Calculations on PbZnS2 (space group Cm, No. 8) with DFT-PBEsol yield a lattice constant a of 12.87 Å, a lattice constant b of 3.744 Å, a lattice constant c of 4.003 Å, a density of 5.810 g/cm³, a mean distance to the nearest neighbour of 2.406 Å and a β of the conventional cell of 93.54 °.
Calculations on Al2B2N3Sb (space group P3m1, No. 156) (under 20 GPa) with DFT-PBEsol yield a lattice constant a of 2.993 Å, a lattice constant c of 10.33 Å, a density of 4.959 g/cm³, a mean distance to the nearest neighbour of 1.693 Å, a shortest distance from Al to its first shell of neighbours of 1.830 Å and a longest distance from Al to its first shell of neighbours of 1.847 Å.
Calculations on nickel monosilicide (space group Pmmn, No. 59) (+1.2% uniaxial strain parallel to [010]) with DFT-PBEsol yield a lattice constant a of 2.931 Å, a lattice constant b of 3.292 Å, a lattice constant c of 4.684 Å, a density of 6.377 g/cm³, a mean distance to the nearest neighbour of 2.337 Å and a shortest distance from Ni to its first shell of neighbours of 2.337 Å. Experimentally, NiSi (Pmmn) has a = 3.021 Å (synchrotron powder XRD, on the paper's own axes). Experimentally, unstrained NiSi (Pnma) has a density of 5.99 g/cm³.
With DFT-PBEsol, we obtain for NaTaN2 (space group R-3m, No. 166) ((0001)-plane biaxial strain: +1.5%) a lattice constant a of 3.158 Å, a lattice constant c of 16.82 Å, a density of 7.953 g/cm³, a mean distance to the nearest neighbour of 2.215 Å, a shortest distance from Ta to its first shell of neighbours of 2.116 Å and a longest distance from Ta to its first shell of neighbours of 2.116 Å. Experiment gives unstrained NaTaN2 (R-3m) a = 3.13, c = 17.013 Å (293 K, powder X-ray diffraction).
With DFT-PBE, we obtain for NaBiO2 (space group P4mm, No. 99) (under 7.5 GPa) a lattice constant a of 4.068 Å, a lattice constant c of 3.361 Å, a density of 7.881 g/cm³, a mean distance to the nearest neighbour of 2.236 Å, a shortest distance from Na to its first shell of neighbours of 2.283 Å and a longest distance from Na to its first shell of neighbours of 2.283 Å.
Calculations on Ge2Si (space group Imm2, No. 44) (under 8 GPa) with DFT-PBEsol yield a lattice constant a of 3.842 Å, a lattice constant b of 11.50 Å, a lattice constant c of 5.416 Å, a density of 4.810 g/cm³, a mean distance to the nearest neighbour of 2.338 Å and a shortest distance from Ge to its first shell of neighbours of 2.330 Å.
With PBE+D3(BJ), we obtain for TiSnS4 (space group P2/m, No. 10) (under 4 GPa) a lattice constant a of 5.289 Å, a lattice constant b of 3.472 Å, a lattice constant c of 6.156 Å, a density of 4.332 g/cm³ and a mean distance to the nearest neighbour of 2.443 Å.
With DFT-r2SCAN, we obtain for Ge3SiO8 (space group Cmmm, No. 65) ((001)-plane biaxial strain: +1%) a lattice constant a of 6.211 Å, a lattice constant b of 6.231 Å, a lattice constant c of 5.625 Å, a density of 5.705 g/cm³, a mean distance to the nearest neighbour of 1.831 Å and a shortest distance from Ge to its first shell of neighbours of 1.867 Å.
With DFT-r2SCAN, we obtain for KLaZr2O6 (space group Amm2, No. 38) a lattice constant a of 8.337 Å, a lattice constant b of 5.821 Å, a lattice constant c of 5.858 Å, a density of 5.333 g/cm³ and a mean distance to the nearest neighbour of 2.194 Å.
Calculations on MoSTe (space group R3m, No. 160) ((0001)-plane biaxial strain: +3.6%) with PBE+D3(BJ) yield a lattice constant a of 3.444 Å, a lattice constant c of 18.54 Å, a density of 6.689 g/cm³, a mean distance to the nearest neighbour of 2.542 Å, a shortest distance from S to its first shell of neighbours of 2.448 Å and a longest distance from S to its first shell of neighbours of 2.448 Å.
Calculations on Sr2RuSnO6 (space group I4/m) (+0.8% uniaxial strain along [001]) with DFT-PBE yield a lattice constant a of 5.660 Å, a lattice constant c of 8.261 Å, a density of 6.161 g/cm³, a mean distance to the nearest neighbour of 2.136 Å, a shortest distance from Ru to its first shell of neighbours of 2.001 Å and a longest distance from Ru to its first shell of neighbours of 2.033 Å.
With DFT-PBEsol, we obtain for Zn2HfSnO6 (space group R3, No. 146) ((0001)-plane biaxial strain: +2%) a lattice constant a of 5.384 Å, a lattice constant c of 13.94 Å, a density of 7.461 g/cm³, a mean distance to the nearest neighbour of 2.009 Å, a shortest distance from Sn to its first shell of neighbours of 2.074 Å and a longest distance from Sn to its first shell of neighbours of 2.101 Å.
Calculations on K2PdC2 (space group P-3m1) (+1.2% uniaxial strain along [0001]) with DFT-PBE yield a lattice constant a of 5.153 Å, a lattice constant c of 5.348 Å, a density of 2.817 g/cm³, a mean distance to the nearest neighbour of 2.127 Å, a shortest distance from C to its first shell of neighbours of 1.276 Å and a longest distance from C to its first shell of neighbours of 1.276 Å. Measurements on unstrained K2PdC2 (P-3m1) find a = 5.109 Å (295 K, synchrotron powder diffraction).
Calculations on Cd2SeTe (space group Amm2, No. 38) with DFT-PBE yield a lattice constant a of 5.615 Å, a lattice constant b of 5.784 Å, a lattice constant c of 7.048 Å, a density of 6.259 g/cm³ and a mean distance to the nearest neighbour of 2.770 Å.
With DFT-PBEsol, we obtain for NbPS (space group Immm) (+0.5% uniaxial strain along [100]) a lattice constant a of 3.413 Å, a lattice constant b of 4.682 Å, a lattice constant c of 11.87 Å, a density of 5.462 g/cm³, a mean distance to the nearest neighbour of 2.448 Å and a shortest distance from P to its first shell of neighbours of 2.224 Å. Measurements on NbPS (Immm) find a = 3.438, b = 4.725, c = 11.88 Å (diffraction, on the paper's own axes). Measurements on unstrained NbPS (Immm) find a density of 5.29 g/cm³ (powder).
Calculations on rhombohedral potassium niobate (space group R3m, No. 160) with DFT-PBE yield a lattice constant a of 5.733 Å, a lattice constant c of 7.057 Å, a density of 4.465 g/cm³ and a mean distance to the nearest neighbour of 2.071 Å. In the lab, KNbO3 (distorted perovskite, Amm2) shows a density of 4.62 g/cm³.